Computed values

Q: What does r2SCAN give for Tl2SrZnF6 [C2/m]?
A: The ΔEf is -2.78 eV per atom.

Task: estimate the r2SCAN result for VRh2Ir [Cmcm].
Answer: ΔEf -0.47 eV per atom

Task: estimate the r²SCAN+U result for Rb2BaFeO4 [I-4].
Answer: ΔEf -1.87 eV per atom

Task: estimate the r2SCAN result for LaRhSn2 [Cmcm].
Answer: ΔEf -0.84 eV per atom

Task: estimate the r2SCAN result for Mn3Al10 [P6_3/mmc].
Answer: ΔEf -0.21 eV per atom

Task: estimate the r2SCAN result for YZn2In2 [I4/mmm].
Answer: ΔEf -0.38 eV per atom

Task: estimate the r²SCAN+rVV10 result for Y3ZrBi5 [P63/mcm].
Answer: ΔEf -0.82 eV per atom

Q: What does r2SCAN give for V5Cr4 [I4/mmm]?
A: The ΔEf is 0.04 eV per atom.

Task: estimate the r2SCAN result for Zr2Co [Cmcm].
Answer: ΔEf -0.15 eV per atom
When Zr2Co (I4/mcm) is measured, the formation enthalpy is -79.3 kJ/mol (by direct synthesis calorimetry).

Task: estimate the r2SCAN result for ZrPdAl [Cmcm].
Answer: ΔEf -0.75 eV per atom

Task: estimate the r2SCAN result for CoMnN2 [I-42d].
Answer: ΔEf -0.25 eV per atom

Q: What does r2SCAN give for Hf2TiC2 [Pmmn]?
A: The ΔEf is -0.83 eV per atom.

Task: estimate the r2SCAN result for AmClF2 [Cmcm].
Answer: ΔEf -3.46 eV per atom

Task: estimate the r2SCAN result for K2PuF7 [C2/c].
Answer: ΔEf -3.35 eV per atom

Task: estimate the r2SCAN result for MgV2Rh3 [P4/mmm].
Answer: ΔEf -0.46 eV per atom

Q: What does r2SCAN give for Sc3CSeF [P2_1/m]?
A: The ΔEf is -1.84 eV per atom.

Task: estimate the r2SCAN result for Pd3Pt3Ge2 [Pmmm].
Answer: ΔEf -0.30 eV per atom

Q: What does r2SCAN give for Ag3Zn [I4/mmm]?
A: The ΔEf is -0.01 eV per atom.

Task: estimate the r2SCAN result for Ni3Pt3Al2 [Pmmm].
Answer: ΔEf -0.64 eV per atom

Task: estimate the r²SCAN+rVV10 result for BiCdSe2Br [Pnma].
Answer: ΔEf -0.69 eV per atom

Q: What does r2SCAN give for Mn5Rh6Sn [Immm]?
A: The ΔEf is -0.49 eV per atom.

Task: estimate the r2SCAN result for Sr3PdIrO6 [C2/c].
Answer: ΔEf -2.09 eV per atom

Task: estimate the r2SCAN result for V4Pd5Pt4 [I4/m].
Answer: ΔEf -0.40 eV per atom

Q: What does r2SCAN give for BaLa2In2 [P4/mbm]?
A: The ΔEf is -0.51 eV per atom.